| Formula | Symmetry | Case | Functional | Result | measured |
|---|---|---|---|---|---|
| C in Al30Ga12In6N48 at +1% strain | - | - | HSE (32% exact exchange) | energy above the composition-weighted average of the unstrained binaries 68 meV per cation | - |
| AcAlPdSi₂(1 0 1) | I4mm, No. 107 | - | r²SCAN | surface formation energy 1.3 J m⁻² | - |
| crystal of WS₂ grown at anion share 1 and a temperature of 800 °C, with tantalum doping of 10^18.5 per cm³ | - | - | VASP (PBEsol with hybrid band edges) | common logarithm of the number of holes per cubic centimeter 17.21; thermodynamic supersaturation -0.607 eV | - |
| TlZnF3 | Pm-3m | - | HSE | calculated smallest valence-to-conduction band separation at the same k-point 5.22 eV | - |
| orthorhombic Au₂Pb(1 0 2) | - | - | r²SCAN | surface formation energy 0.6 J m⁻² | - |
| Si: the Si(001) surface with 4 O added, structure ccd023 | - | - | Our DFT code (PBEsol) | energy difference ΔE with respect to the starting configuration -1.97 eV | - |
| Al₆La₂Nd | P6/mmm, No. 191 | - | r²SCAN | density of states at the Fermi energy 0.511 per eV per atom | - |
| NpRu₂Si₂ | I4/mmm, No. 139 | - | r²SCAN | largest atomic magnetic moment 3.61 μ_B; magnetisation μ0M 0.00 T; absolute DOS spin polarization at EF 0.0 %; E(lowest non-FM order) − E(FM) -95 meV per magnetic atom | ordered moment = 1.5 μB (for Np) |
| GeIO₆Tl | P312, No. 149 | hydrogen interstitial | the study of a defect (r²SCAN, against HSE06's band edges) | defect formation energy of the +1 hydrogen interstitial at the valence band edge with respect to gaseous H₂ -1.20 eV; mid-gap defect formation energy in the most favourable chemical-potential limit 1.11 eV | - |
| sodium–oxygen complex in AlN | - | - | HSE06 momentum matrix elements and transition energies | coefficient of radiative electron capture 0.280 10⁻¹³ cm³/s | - |
| S₄Sn₃Sr | R3, No. 146 | - | r²SCAN | ΔHf -1.0 eV per atom | - |
| I₂TeTh | C2/m, No. 12 | - | r²SCAN+D4 | net magnetization 0.0 μB/atom | - |
| PbZnF6 | R-3 | (01-12) surface | the study of adsorption in HSE06+D4 (starting from r²SCAN's structures) | energy of adsorption of CO from the D4-corrected HSE06 hybrid functional -0.45 eV | - |
| AlBC₃₈N₂Si₃₈ | Pm, No. 6 | - | r²SCAN | D_calc 3.23 g/cm³; formation energy with respect to competing phases 35 meV atom⁻¹; cohesive energy Ec 6.40 eV per atom | - |
| Pb₄Pd₃(0001) | P3̄m1, No. 164 | - | r²SCAN+rVV10 | surface formation energy 0.5 J m⁻² | - |
| UAs2 | P4/nmm | - | the free ion's multiplets | effective paramagnetic moment μ_eff of the isolated f-electron ion at 300 K 3.7 μ_B | - |
| As₄KTh₃ | R3̄m, No. 166 | compare: mixture | BEEF-vdW | BEEF-vdW formation energy -1.170 eV per atom; formation energy uncertainty from the BEEF-vdW ensemble 0.169 eV per atom; spread in the energy relative to the mixture of competing phases 54 meV atom⁻¹; share of ensemble functionals that energetically favor it over the mixture of competing phases 50 % | - |
| F/Si₃/H slab under 1% compressive strain with a sheet hole density of 1.5×10¹³ cm⁻² | - | - | r²SCAN | Stark contribution to the band-gap shift 26 meV; gate electrode voltage -3.28 V; capacitive equivalent thickness 1.79 nm | - |
| L12 Ni3Ge | Pm-3m | - | GGA-PBE | net magnetization 0.0 μB/atom | - |
| CuInSe₂:Li (N_Li = 10^18 cm⁻³, T_growth = 450 °C, anion share = 0.8, Cu share = 0.5) | - | - | Our DFT code (r²SCAN) | common logarithm of the number of holes per cubic centimeter 20.86; thermal ionisation energy of the acceptor 0.0386 eV; base-10 logarithm of the compensating charge per cubic centimeter 17.67; thermodynamic supersaturation -0.516 eV | - |
| Ag3BO3 | R32 | - | r²SCAN+rVV10 | D_calc 6.97 g/cm³; formation energy with respect to competing phases 62 meV atom⁻¹; cohesive energy Ec 4.46 eV per atom; density of states at the Fermi energy 0.17 per eV per atom | - |
| CuHgTi₂ | P4mm, No. 99 | - | r²SCAN | D_calc 9.09 g/cm³; formation energy with respect to competing phases 51 meV atom⁻¹; cohesive energy Ec 3.51 eV per atom; density of states at the Fermi energy 0.27 per eV per atom | - |
| NaGaCl2 | Cmcm | - | r²SCAN+rVV10 | ΔHf -1.4 eV per atom | - |
| Al₃Ga₂₉In₄N₃₆ containing mercury as an impurity | - | - | VASP (PBE+U) | barrier to non-radiative hole capture 0.302 eV; coefficient of radiative electron capture 0.246 10⁻¹³ cm³/s | - |
| PRhSbTh | P4/nmm, No. 129 | - | GGA-PBEsol | ΔHf -1.0 eV per atom | - |
| Si junction formed by a 0.02 s drive-in at 1235 °C from a 35 nm layer with 5×10²⁰ cm⁻³ As into a background doping of 1×10¹⁷ cm⁻³ In | - | - | VASP (r²SCAN) with the Fermi model | junction movement during drive-in 9.32 nm; R_sheet 175 Ω/sq; dopant roll-off at the junction 1.01 nm/decade; active surface doping concentration 18.4 10¹⁹ cm⁻³ | - |
| F₂TaTe | Immm, No. 71 | - | HSE06+D3 | calculated electronic band gap 1.4 eV | - |
| Au₂Mg | I4/mmm, No. 139 | - | r²SCAN | average volume per atom 18 Å³ per atom | - |
| Pt2Mo-type MoNi2 | Immm | (010) surface, no spin | r²SCAN | E_vac − EF 5.2 eV | - |
| BeK₂O₂ | P2₁/c, No. 14 | - | r²SCAN+rVV10 | D_calc 2.55 g/cm³; formation energy with respect to competing phases 21 meV atom⁻¹; cohesive energy Ec 4.31 eV per atom | - |
| Rh3Te2 | Cmcm | (130) surface | r²SCAN | E_vac − EF 4.7 eV | - |
| GaGdZn | P6̄m2, No. 187 | face: (0 0 1) | a learned potential, on slabs that it relaxed and DFT didn't | Wulff-averaged surface energy from slabs optimized by a machine learning interatomic potential without DFT relaxation 1.32 J m⁻²; relative area of the predominant {hkl} family on the equilibrium crystal shape (ECS), from MLIP-optimized slabs without DFT reoptimization 76 %; equilibrium crystal shape (ECS) flatness (slabs relaxed by ML potential, not DFT) 1.27; Wulff shape elongation (MLIP-relaxed slabs, no DFT relaxation) 1; sphericity of the equilibrium crystal shape from slabs relaxed with a machine-learning potential rather than DFT 0.93; area fraction of {001} facets in the Wulff shape (MLIP-relaxed slabs, no DFT relaxation) 3 % | - |